First-principles data

K2Na3H5 (space group C2/m) by DFT-PBEsol => hole mass (harmonic mean over directions) 2.022 m_e, shear modulus (Hill average) 14.01 GPa, Young's modulus (Hill average) 33.60 GPa, Poisson's ratio (Hill average) 0.199, longitudinal speed of sound in a polycrystal 5.014 km/s
tetragonal Pt2Si, biaxially strained by -1.2% in the (100) plane by DFT (r2SCAN) => lowest optical phonon at the zone centre (negative if imaginary) 144.7 cm⁻¹
tetragonal Cd4SnS5 (space group I4/mmm), pressure: 2 GPa by AM05 => theoretical band gap 0.00 eV
BeHg3TeS3 (space group R3m), -1.6% uniaxial strain along [1-100] by DFT-PBEsol => volume 23.9 Å³/atom
AlN, biaxially strained by -2.25% in the (11-20) plane by PET-OMAD-S (machine-learned potential) => volume 10.2 Å³/atom; vs expt.: unstrained AlN (P63mc): volume 10.43 Å³/atom (diffraction)
tetragonal SrY3Zn2 (space group P4/mmm) by DFT (r2SCAN) => density 4.646 g/cm³, mean distance to the nearest neighbour 3.169 Å, lattice constant a 3.617 Å, lattice constant c 13.25 Å, mean distance from the Y site to its first shell of neighbours 3.215 Å
orthorhombic Sc4InAlN6 (space group Amm2) by DSH => theoretical smallest direct gap 2.143 eV
palmierite-type Ba3Nb2O8 (space group R-3m), -2.4% biaxial strain in the (0001) plane by GLLB-SC => theoretical band gap 7.75 eV
hexagonal ScRuGe (space group P-62m) by DFT (r2SCAN) => theoretical band gap 0.00 eV
fcc Sr by PET-OMAD-S (machine-learned potential) => volume 52.0 Å³/atom; vs expt.: volume 56.32 Å³/atom (diffraction)
CuAu-type MnRh by DFT (r2SCAN) => density of states within about 0.2 eV of the Fermi level 0.830 states/eV per atom, mean Fermi velocity 3.993 10⁵ m/s, spin polarisation near the Fermi level 65.63 %, largest spin moment on one atom 3.771 μB; vs expt.: ordered moment 2.3 μB (tetragonal CuAu (L1_0) type, for Mn, 77 K, neutron diffraction)
orthorhombic SrTlAlTeSe3 (space group Aem2) by HISS => theoretical smallest direct gap 1.303 eV
hexagonal Mg5Si (space group P-62m) by hybrid DFT (HSE06) => theoretical band gap 0.00 eV
monoclinic Ca2HfZrSbP3 (space group Pm) by PET-MAD-S 1.6 (machine-learned potential) => energy of formation -1.30 eV/atom
tetragonal Zn2SnGeN4 (space group I-4), uniaxial [001] strain of -0.5% by DFT (r2SCAN) => lowest optical phonon at the zone centre (negative if imaginary) 155.8 cm⁻¹, mean lattice thermal conductivity at 300 K 43.90 W/(m K), lattice thermal conductivity across the c axis at 300 K 42.59 W/(m K), lattice thermal conductivity along the c axis at 300 K 46.51 W/(m K), mean lattice thermal conductivity at 300 K with a single isotope of each element 47.53 W/(m K)
BaZnIn (space group C2/m) by hybrid DFT (HSE06) => theoretical band gap 0.00 eV
trigonal TaNbVN3 (space group P3) by DFT-PBEsol (remark: without LO-TO splitting) => top optical phonon 695 cm-1
monoclinic NaCl2 (space group C2/m) by hybrid DFT (HSE06) (remark: doubtful: it relaxed to a cell whose proportions differ from the given one's by over 8%) => energy of formation -1.28 eV/atom
trigonal BeZn2Te3 (space group P3m1) by HSEsol => volume 25.9 Å³/atom
tetragonal CaPt3B (space group P4mm) by hybrid DFT (HSE06) => energy of formation -0.79 eV/atom
orthorhombic LuPt (space group Cmcm), constrained to the YPt lattice by DFT-PBEsol (remark: without LO-TO splitting) => top optical phonon 120 cm-1
trigonal Ga2AlP2As (space group P3m1) by MS0 => energy of formation -0.50 eV/atom
hexagonal BaAu2Cu3 (space group P6/mmm) by DFT-PBEsol => volume 18.5 Å³/atom
NiWF6 (space group R-3) by DFT (r2SCAN) => volume 12.7 Å³/atom
tetragonal Ba2CuAuO4 (space group P4/mmm) by hybrid DFT (HSE06) => elastic constant C33 122.8 GPa, elastic constant C44 20.42 GPa, largest spin moment on one atom 0.605 μB, Poisson's ratio (Hill average) 0.217, longitudinal speed of sound in a polycrystal 3.308 km/s, transverse speed of sound in a polycrystal 1.990 km/s
NiRh2Zn3 (space group P4/mmm), on the lattice of NiAu2Zn3 by BEEF-vdW => theoretical band gap 0.00 eV
cubic CaMgSi (space group F-43m) by PET-MAD-S 1.6+D3(BJ) (machine-learned potential) => longitudinal speed of sound in a polycrystal 6.769 km/s, transverse speed of sound in a polycrystal 3.989 km/s, elastic Debye temperature 449.8 K
orthorhombic CsLi2As (space group Pmmn) by DFT-PBEsol => mean electron mass 0.22 m_e
tetragonal Hf4RhIn (space group P4/mmm), biaxially strained by +2.4% in the (001) plane by DFT (LDA) => density of states within about 0.2 eV of the Fermi level 0.670 states/eV per atom
rhombohedral PbLaZnNbO6 (space group R3) by DFT-PBEsol (remark: doubtful) => mean electron mass 1.39 m_e
Ga2SiTe (space group I-42d) by DFT-PBEsol (remark: without LO-TO splitting) => top optical phonon 406 cm-1
trigonal Be6S5O (space group P31m), biaxially strained by -0.8% in the (0001) plane by DFT (r2SCAN) => lowest optical phonon at the zone centre (negative if imaginary) 182.4 cm⁻¹, mean electronic relative permittivity 4.899, long-wavelength refractive index (mean over directions) 2.213, birefringence (extraordinary less ordinary index) 0.021